First-principles data

Formula & Symmetry & Case & Method & Remark & Result & measured \\
\hline
TaNb2W2Si10 & Fmmm & (001) surface, 11.4 Å film & DFT-r2SCAN & - & density of states within about 0.2 eV of the Fermi energy 0.473 states/eV per atom & - \\
SrPb3S4 & Cmmm & Cl substituting for S (next to 5 Pb and 1 Sr), 1 in 16 & vdW-DF2 & doubtful: it includes the strain energy of another functional's geometry & substitutional energy -0.10 eV & - \\
hafnium indium carbide & R3m, #160 & (11-20) surface, 9.8 Å thin film & DFT-r2SCAN & - & electron work function 3.38 eV & - \\
Sn5S6Se4 & Cm & Al substituting for Sn (next to 6 S), 1 in 10 & HSE06+D3(BJ) & - & substitutional energy -0.37 eV & - \\
Ca$_{2}$Zn$_{4}$Al$_{3}$Sn intermetallic & C222, #21 & - & MACE-MPA-0 (machine-learned potential) & - & bulk modulus 53 GPa & - \\
Cd4 Hg1 S4 Te1 & Imm2, #44 & (100) surface, 4.2 Å thin film & vdW-DF-cx & - & ionization potential 5.24 eV & - \\
W$_{4}$C$_{3}$ (tungsten carbide) & R-3m, #166 & (11-20) surface, 7.5 Å thin film & DFT-r2SCAN & - & electron work function 4.57 eV & - \\
Co5Pt4 & I4/mmm & - & DFT-HSE06 & - & calculated E$_{gap}$ 0.00 eV & - \\
MgPbSnS$_{3}$ (magnesium lead tin sulfide) & P3m1, #156 & (11-20) surface, 9.9 Å thin film & HISS & - & E$_{vac}$ − E$_{CBM}$ 3.39 eV & - \\
Bi$_{3}$Se$_{4}$ (bismuth selenide) & R-3m, #166 & 2D sheet, 1L nanosheet & r2SCAN+D3(BJ) & - & E$_{form}$ -0.30 eV/atom & - \\
CeScSi & I4/mmm & - & PBEsol+SOC & - & density of states within about 0.2 eV of the Fermi energy 3.170 states/eV per atom; largest local magnetic moment (spin contribution) 0.571 μB; maximum magnitude of the site-projected orbital moment 0.419 μB & CeScSi (P-1): ordered moment 1.51 μB (for Ce, 1.5 K, neutron powder diffraction) \\
WRu$_{3}$Al$_{2}$ intermetallic & P4/mmm, #123 & (110) surface, 8.5 Å thin film & r2SCAN+SOC & - & density of states within about 0.2 eV of the Fermi energy 0.571 states/eV per atom & - \\